Computed values

At the PET-OMAD-S (machine-learned potential) level, Mg1 O2 Zn1 (R3m) (-2.4% biaxial strain in the (0001) plane) shows a strain-induced change in total energy of 10.74 meV/atom and a mean in-plane normal stress in the tension-positive convention of -6.116 GPa. At the Stillinger-Weber (force field) level, 2H-ZnS (+3% uniaxial strain along [1-100], other dimensions held) shows a strain-induced change in total energy of 5.476 meV/atom and a uniaxial stress (tension positive) of 2.973 GPa. At the PET-OMat-S (machine-learned potential) level, Be1 Mg3 O4 (I-42m) (remark: without LO-TO splitting) shows a top zone-centre optical mode of 630 cm⁻¹. At the MACE-MPA-0 (machine-learned potential) level, Ca1 Cd1 Pd5 Zn5 (P3m1) shows a ΔHf of -0.36 eV atom⁻¹. At the PBE+D3 level, Ga1 In1 S2 (P-6m2) shows an effective mass of electrons of 0.16 m_0. According to rev-vdW-DF2, C2 Ge1 Pb2 (R3m) has a density of states within about 0.2 eV of the Fermi energy of 0.281 states/eV per atom. According to r2SCAN meta-GGA, Co1 Ni2 Pd1 Si8 (Cm) (+0.8% biaxial strain in the (010) plane) has a maximum distance from Si to its first-shell neighbors of 2.949 Å and an out-of-plane strain ε⊥ for the (010) orientation of -0.655 %. According to DFT-LDA, La2 Mn1 O6 Ru1 (Fm-3m) has a mean atomic volume of 11.3 Å^3/atom. At the DFT (PBE) level, Hf1 O6 Ti1 Zr1 (Imm2) (remark: doubtful) shows a hole effective mass (harmonic mean over directions) of 0.706 m_0. According to DFT-LDA, CuAu-ordered AlGaN2 (P-4m2) has a mass per unit volume of 4.867 g/cm^3, a mean distance to the closest neighbouring atom of 1.892 Å, an a of 3.115 Å, a lattice parameter c of 4.384 Å and a mean N-site bond distance (CN = 4) of 1.905 Å. According to DFT (PBEsol), gamma-Ge3N4 (Fd-3m) (+1.5% uniaxial strain along [001]) has a mean atomic volume of 10.1 Å^3/atom. According to DFT (PBEsol), Hf1 O6 Sn1 Sr2 (I4/m) has a theoretical smallest valence-to-conduction band gap at the same k-point of 4.153 eV. At the PET-OMAD-S (machine-learned potential) level, Cl1 H2 La1 (P6/mmm) shows a C11 of 78.79 GPa, a C12 of 36.17 GPa, a C13 of 9.37 GPa, a C33 of 171.4 GPa and a C44 of -1.15 GPa. At the DFT-LDA level, Mo3 Re1 S7 Te1 (Cm) shows a density of states within about 0.4 eV of the Fermi energy of 0.231 states/eV per atom. According to r2SCAN meta-GGA, fcc Au has a density of states within about 0.2 eV of the Fermi energy of 0.271 states/eV per atom and a mean Fermi velocity ⟨vF⟩ of 14.23 10⁵ m/s. According to SevenNet-l3i5 (machine-learned potential), B20 MnSi (P213) has a mean atomic volume of 11.5 Å^3/atom. Experiment gives MnSi (P213) a volume of 11.82 Å³/atom (diffraction). According to DFT (PBE), B10 Mn1 Zr2 (Pbam) has a ΔHf of -0.29 eV atom⁻¹. According to DFT (PBEsol), Cr1 O8 V3 (Cmmm) (+0.5% biaxial strain in the (001) plane) has a total magnetic moment per atom of 0.41 Bohr magnetons per atom. At the rSCAN level, Bi1 Fe2 O6 Ti1 (R3) (remark: doubtful: it includes the strain energy of another functional's geometry) shows a ΔHf of -1.91 eV atom⁻¹. At the r2SCAN meta-GGA level, Ni (Fm-3m) shows a density of states within about 0.2 eV of the Fermi energy of 1.260 states/eV per atom, a mean Fermi velocity ⟨vF⟩ of 3.486 10⁵ m/s, a DOS spin polarization near EF of -77.20 % and a largest on-site spin moment of 0.829 Bohr magnetons. Experiment gives it an ordered moment of 0.6 μB (for Ni, reduced to saturation at 0 K). At the MACE-MPA-0 (machine-learned potential) level, Co3 Ni1 Ru2 Ta2 (C2/m) (remark: without LO-TO splitting) shows a top zone-centre optical mode of 246 cm⁻¹. At the MACE-MPA-0+D3(BJ) (machine-learned potential) level, Nb1 O6 Pb2 Sc1 (P4/mmm) shows a frequency of the lowest Γ-point optical mode (negative values denote imaginary frequencies) of -191.5 cm⁻¹. According to Stillinger-Weber (force field), ZnHgSeTe (P3m1) (remark: without LO-TO splitting) has a top zone-centre optical mode of 291 cm⁻¹. According to DFT (PBEsol), Al3 C5 Zr3 (P63/mmc) (+2% uniaxial strain along [0001]) has a density of states within about 0.4 eV of the Fermi energy of 0.095 states/eV per atom, a strain-induced change in total energy of 4.862 meV/atom and a uniaxial stress (tension positive) of 6.424 GPa. At the DFT (PBE) level, Hg1 S1 Se1 Zn1 (R3m) shows a ΔHf of -0.43 eV atom⁻¹. According to DFT (PBEsol), half-Heusler IrMnSb (+2.4% uniaxial strain along [001]) has a mean atomic volume of 18.4 Å^3/atom. According to HSE06 hybrid DFT, Pt1 S4 Sn1 (P3m1) has a theoretical energy gap of 1.69 eV. At the PET-MAD-S 1.6+D3(BJ) (machine-learned potential) level, t-Te (+1% biaxial strain in the (0001) plane) shows a strain-induced change in total energy of 0.492 meV/atom and a mean in-plane normal stress in the tension-positive convention of 0.224 GPa. According to r2SCAN meta-GGA, Cu7 In1 O4 (C2/m) (+1.5% biaxial strain in the (001) plane) has a strain-induced change in total energy of 0.763 meV/atom and a mean in-plane normal stress in the tension-positive convention of 0.581 GPa. At the DFT (PBE) level, rock-salt InN (Fm-3m) shows a mass per unit volume of 8.199 g/cm^3, a mean distance to the closest neighbouring atom of 2.354 Å, an a of 4.708 Å and a mean N-site bond distance (CN = 8) of 2.598 Å. In the lab, InN (wurtzite, P63mc) shows a density of 6.813 g/cm³ (300 K, X-ray density). At the SevenNet-l3i5 (machine-learned potential) level, B11 TiCu (+0.8% uniaxial strain along [100]) shows a strain-induced change in total energy of 0.165 meV/atom and a uniaxial stress (tension positive) of 0.463 GPa. At the MACE-MPA-0 (machine-learned potential) level, ThCr2Si2-type BaNi2As2 (+0.75% biaxial strain in the (001) plane) shows a mean atomic volume of 20.3 Å^3/atom.